PBEsol gives Lu1 O6 Pb2 Ta1 in R3 an electron effective mass of 1.10 m0.
MS2 predicts that C1 N1 V1 W1 in Pmm2 has a calculated band gap of 0.00 eV.
PBE predicts that NaHSO4 in P21/c (+1.2% shear strain between [100] and [010]) has an E_strain of 0.097 meV per atom and a shear stress component of 0.211 GPa.
r2SCAN predicts that Mn2 Na14 O9 in P-3 has a maximum local spin moment of 4.380 μB.
r2SCAN predicts that Mo7 Nb1 in C2/m has a density of states within about 0.2 eV of the Fermi energy of 0.523 states/eV per atom.
PET-OMAD-S (machine-learned potential) gives Hg1 Pb4 Rh1 in I422 an atomic volume of 24.5 A^3/atom.
PBEsol gives Mg1 S1 Se1 Zn1 in P3m1 (at 1.5 GPa) an atomic volume of 22.0 A^3/atom.
PBEsol gives lanthanum lutetium oxide in P3m1 a Voigt–Reuss–Hill shear modulus of 30.29 GPa, a Young's modulus E in the Hill approximation of 84.64 GPa, an elastic stiffness coefficient c11 of 225.2 GPa, an elastic stiffness coefficient c12 of 157.6 GPa and an elastic stiffness coefficient c13 of 90.87 GPa.
r2SCAN predicts that F12 Mn3 P1 in Im-3m has a maximum local spin moment of 4.380 μB.
PBE+D3(BJ) gives Mg1 O6 Sn5 in Pm (at 7.5 GPa) an atomic volume of 15.3 A^3/atom.
LDA predicts that Cd1 S6 Zn5 in P3m1 has a Voigt–Reuss–Hill shear modulus of 32.10 GPa, a Young's modulus E in the Hill approximation of 85.12 GPa, an elastic stiffness coefficient c11 of 124.3 GPa, an elastic stiffness coefficient c12 of 61.70 GPa and an elastic stiffness coefficient c13 of 51.51 GPa.
GW (G0W0@PBE) gives tausonite (strontium titanate) (+2% biaxial strain in the (110) plane, other dimensions held) a calculated band gap of 3.00 eV. In experiments on unstrained SrTiO3 (Pm-3m), the band gap is 3.2 eV (powder, photoelectrochemical photocurrent spectrum).
PBE predicts that Cu1 Ta1 in R-3m has a density of states within about 0.2 eV of the Fermi energy of 0.763 states/eV per atom.
PBE gives Al5 In1 Sb6 in Cm a mean Sb-site bond distance (CN = 4) of 2.727 Å.
HSE06 predicts that Cu2InGaO4 in P-3m1 (+1.2% biaxial strain in the (0001) plane) has a calculated band gap of 1.62 eV.
MACE-MPA-0+D3(BJ) (machine-learned potential) predicts that a two-dimensional (2D) nanosheet of gallium telluride (+3% biaxial strain in its plane) has an E_strain of 14.01 meV per atom and an average in-plane stress σ2D (+ tensile, − compressive) of 1.934 N/m.